Calculated properties

When beta-Pt2Si is calculated with PBEsol, the formation energy per atom is -0.67 eV per atom. In the lab, Pt2Si (I4/mmm) shows a formation enthalpy of -190 kJ/mol (298.15 K, calorimetry). We ran revPBE on neutral antisite cobalt on the silicon sublattice in CaF2-type CoSi2 (24-atom supercell) and found that its density of states N(E) averaged over approximately EF ± 0.4 eV is 0.404 states/eV per atom. We ran LDA on As substituting for Ge in Si3C2Ge (I-4m2) (1 in 5) and found that its substitution energy E_sub is 0.09 eV. When SnO (Pmn2_1, orthorhombic) is calculated with HSE06@PBE, the calculated Eg^dir is 2.554 eV. Experimentally, SnO (P4/nmm) has a smallest direct gap of 2.27 eV.